Within r2SCAN, Zn3Sn (R-3m) is found to have a resistivity times mean free path, ρλ (in the basal plane) of 7.067 10⁻¹⁶ Ω m² and a resistivity times mean free path, ρλ (along c) of 12.79 10⁻¹⁶ Ω m².

K$_{4}$Rb$_{2}$Au$_{4}$BrCl (No. 119) was studied in r²SCAN+D4, where its hole mass (harmonic mean over directions) equals 0.291 m_e.

RbBaAs (F-43m) was studied in PBEsol (remark: without LO-TO splitting), where its highest zone-center phonon equals 115 cm-1.

Within r²SCAN+D3(BJ), Ba$_{3}$Sr$_{5}$Si$_{16}$ (No. 6) is found to have an electron effective mass of 0.37 m_e.

NaCaInF6 (P3) was studied in PBEsol, where its static dielectric constant equals 9.8.

In$_{3}$SbP$_{2}$As$_{2}$ (No. 38) (at the lattice parameters of In$_{3}$GaP$_{2}$As$_{2}$) was studied in LDA, where its density of states within about 0.2 eV of the Fermi level equals 0.270 states/eV per atom.

Within LDA, cubic antiperovskite Mg$_{3}$NSb (biaxially strained by +1.6% in the (001) plane) is found to have a calculated smallest direct gap of 0.795 eV. As measured, Mg3NSb (Pm-3m) has a smallest direct gap of 1.3 eV (film, 295 K, optical absorption onset).

Within LAK, 1T-manganese diselenide (No. 164) is found to have a magnetic moment of 1.01 μB/atom. Experimentally, MnSe2 (P-3m1) has a saturation moment per atom of 1.3 μB (monolayer, film, approximate, MBE-grown on GaSe-seeded GaAs).

Within HSE06, copper(I) tetracyanoborate (CuBC$_{4}$N$_{4}$) (No. 215) (+2.4% biaxial (111) strain at constant perpendicular cell length) is found to have a calculated band gap of 4.76 eV.

Within WC, Rb2LiInF6 (Fm-3m) (remark: without LO-TO splitting) is found to have a highest zone-center phonon of 497 cm-1.

Within PET-OMat-S (machine-learned potential), Zr$_{2}$NbRuN$_{4}$ (No. 25) (remark: without LO-TO splitting) is found to have a highest zone-center phonon of 670 cm-1.

Within AM05, Y$_{2}$Sc$_{2}$O (No. 123) is found to have a lowest optical phonon at the zone centre (negative if imaginary) of 129.1 cm⁻¹.

Within r2SCAN, AgGe$_{2}$P$_{3}$ (No. 8) is found to have a lattice constant a of 6.825 Å, a lattice constant b of 11.61 Å, a lattice constant c of 3.823 Å, a density of 4.582 g/cm³, a mean distance to the nearest neighbour of 2.335 Å and a mean distance from Ag to its 4 nearest neighbours of 2.465 Å.

Within optB86b-vdW, PdNb$_{2}$Te$_{6}$ (No. 12) is found to have a density of states within about 0.2 eV of the Fermi level of 0.303 states/eV per atom.

Sn$_{2}$Si$_{3}$ (No. 166) was studied in PBEsol, where its volume equals 25.5 Å³/atom.

Within DD-r²SCANH, Sn2HgO2Cl2 (C2/m) is found to have a calculated band gap of 3.60 eV.